DFT results

Compound & Space group & Case & observed & Theory & Remark & Result \\
\hline
orthorhombic Rh5Pb3 & Cmmm & - & - & HISS & - & calculated band gap 0.00 eV \\
tetragonal TaCuGa2 & P4/mmm & - & - & PBEsol & - & electrical resistivity at 300 K 8.4 micro-ohm cm \\
Y2Ni4SnSi3 & Amm2 & - & - & PBEsol & - & E_f -0.80 eV per atom \\
MgGeO3 ilmenite & - & - & volume = 9.67 Å³/atom (diffraction) & mBEEF & doubtful: the differences between the cells may be largely numerical noise or rounding & volume per atom 9.7 Å3/atom \\
cubic MgRuPdIn & F-43m & under biaxial strain of -2.4% in the (111) plane & - & r²SCAN+D3(BJ) & - & calculated band gap 0.00 eV \\
delta-Al3Ni2 & - & -2% strain applied along the [11-20] axis & - & LDA & - & volume per atom 12.8 Å3/atom \\
hexagonal LaNi3Cu2 & P6/mmm & under biaxial strain of -2.4% in the (0001) plane & - & PET-OMat-S (machine-learned potential) & without LO-TO splitting & highest phonon wavenumber at q = 0 (without LO–TO splitting) 286 1/cm \\
monoclinic SiBr2Cl & C2/m & pressure: 2 GPa & - & HSE06+D3 & without LO-TO splitting & highest phonon wavenumber at q = 0 (without LO–TO splitting) 608 1/cm \\
MgAt2 & P42/nmc & - & - & LDA & - & average electron effective mass 0.16 m_0 \\
rhombohedral ordered In0.5Ga0.5Te & R-3m & - & - & PBEsol & - & calculated band gap 0.00 eV \\
Cs3RbLi2P2 & Pm & -3% uniaxial strain along [100] & - & PET-OMAD-S (machine-learned potential) & - & strain energy E_s 1.027 meV atom⁻¹; uniaxial stress σ (positive in tension) -0.272 GPa \\
tetragonal ZrTiLiIn & P4mm & - & - & WC & - & DOS within ~0.2 eV of E_F 0.541 states/eV per atom \\
tetragonal PtB & I4/mmm & - & PtB (P63/mmc): volume = 9.91 Å³/atom (diffraction) & HISS+SOC & - & volume per atom 13.4 Å3/atom \\
Ba4O3 & P-43m & - & - & AM05 & without LO-TO splitting & highest phonon wavenumber at q = 0 (without LO–TO splitting) 346 1/cm \\
Al4TiO8 & C2/m & - & - & HSE06 & - & calculated band gap 4.26 eV \\
tetragonal NbRhAl2 & P4/mmm & - & - & HSE06 & - & calculated band gap 0.00 eV \\
rhombohedral GaAlB2N4 & R3m & - & - & mBJ & - & hole conductivity effective mass (directional harmonic mean) 0.730 m_0 \\
Y2Ge2O7 & C2/m & +2% biaxial strain in the (001) plane, other dimensions held & - & r²SCAN & - & strain energy E_s 10.39 meV atom⁻¹; avg. in-plane stress (+ = tension) 5.681 GPa \\
orthorhombic InTiZnGa & Pmmm & - & - & PET-MAD-S 1.6 (machine-learned potential) & - & lowest q = 0 optical phonon frequency ν_opt (minus sign if imaginary) 99.57 1/cm \\
monoclinic LiAuSb2 & C2/m & - & - & optB88-vdW & - & DOS within ~0.2 eV of E_F 0.417 states/eV per atom; average Fermi velocity 7.033 10⁵ m/s \\
Hg2Br3I & Cm & at 2 GPa & - & rVV10 & without LO-TO splitting & highest phonon wavenumber at q = 0 (without LO–TO splitting) 186 1/cm \\
Ti3InN & Pm-3m & +1.5% uniaxial strain along [001] & - & r²SCAN & without LO-TO splitting & highest phonon wavenumber at q = 0 (without LO–TO splitting) 595 1/cm \\
tetragonal BaCa4Mg & P4/mmm & - & - & SevenNet-0 (machine-learned potential) & - & E_f -0.03 eV per atom \\
tetragonal Ni2AuCd & P4/mmm & uniaxial strain ∥ [100]: +1%, transverse dimensions constant & - & HSEsol+SOC & - & calculated band gap 0.00 eV \\
monoclinic ordered Ge2.5Si1.5C3 & Cm & - & - & WC & - & DOS within ~0.4 eV of E_F 0.100 states/eV per atom \\
tetragonal InRh2NiC & P4/mmm & at the lattice parameters of MgRh2NiC & - & SCAN+rVV10 & - & net magnetization 0.00 μB per atom \\
trigonal K3ClI2 & P-3m1 & - & - & PBEsol & - & hole conductivity effective mass (directional harmonic mean) 1.127 m_0; modulus of rigidity (Hill average) 7.11 GPa; Young's modulus (Voigt–Reuss–Hill average) 18.22 GPa; C11 22.51 GPa; C12 8.03 GPa \\
monoclinic Cd3ZnS3Te & Pm & under biaxial strain of -1% in the (010) plane & - & PBEsol & - & calculated band gap 0.84 eV \\
monoclinic ordered CdS0.25Se0.75 & Pm & - & - & r²SCAN & - & E_f -0.78 eV per atom \\
monoclinic KRbMg3GeP4 & P2 & +2.4% strain applied along the [001] axis & - & PBEsol & - & strain energy E_s 1.106 meV atom⁻¹; uniaxial stress σ (positive in tension) 0.575 GPa \\
rhombohedral CsOsF6 & R-3 & +3% strain applied along the [1-100] axis & - & HSE06 & - & net magnetization 0.38 μB per atom \\
tetragonal Sc2BiO2 & I4/mmm & - & - & SevenNet-0 (machine-learned potential) & - & modulus of rigidity (Hill average) 22.04 GPa; Young's modulus (Voigt–Reuss–Hill average) 59.37 GPa; C11 128.2 GPa; C12 94.55 GPa; C13 30.55 GPa; C33 72.32 GPa \\